Computed values

r2SCANh run on triclinic Nb₈LiO₁₆ (P1̄) finished: volume per atom = 11.3 A^3/atom
r2SCAN+rVV10 run on triclinic Li₂H₄TeO₆ (P1) finished: volume per atom = 8.2 A^3/atom
r2SCAN+rVV10 run on orthorhombic ZnSbO₃F (Immm) finished: volume per atom = 11.2 A^3/atom
DFT (r2SCAN) run on cubic Sr₃B₂N₄ (Fd3̄m) finished: volume per atom = 16.6 A^3/atom
DFT (r2SCAN) run on rhombohedral Sc₄YN₅ (R3̄m) finished: volume per atom = 12.0 A^3/atom
r2SCAN+rVV10 run on monoclinic ScCsTe₃ (Cc) finished: volume per atom = 41.9 A^3/atom
DFT (r2SCAN) run on cubic Zn₁₂Cd₄Se₁₅ (I4̄3m) finished: volume per atom = 23.5 A^3/atom
DFT (r2SCAN) run on orthorhombic Pt₇Ni₂ (Immm) finished: volume per atom = 14.5 A^3/atom
r2SCAN+rVV10 run on orthorhombic Li₂Si₄O₉ (Ccc2) finished: volume per atom = 12.1 A^3/atom
r2SCAN+U run on orthorhombic CuNaO₂ (Pnnm) finished: volume per atom = 11.2 A^3/atom [measured: CuNaO2 (C2/m): volume = 11.44 Å³/atom (diffraction)]
r2SCAN+U run on KSr7Cu4(AsO4)7(SO4) (Pm) finished: volume per atom = 15.4 A^3/atom
r2SCANh run on cubic In₇Bi₈LaBa₁₆O₄₈ (Fm3̄m) finished: volume per atom = 15.2 A^3/atom
DFT (PBEsol) run on cubic ReHf (Pm3̄m) finished: volume per atom = 17.0 A^3/atom
DFT (r2SCAN) run on orthorhombic AlGaMgO₄ (Imma) finished: volume per atom = 9.9 A^3/atom
DFT (r2SCAN) run on BaRuO3 (P63/mmc), no spin finished: volume per atom = 14.4 A^3/atom [measured: BaRuO3 (R-3m): volume = 13.78 Å³/atom (diffraction)]
DFT (r2SCAN) run on Ba3Ta3O10 (C2/m), no spin finished: volume per atom = 14.9 A^3/atom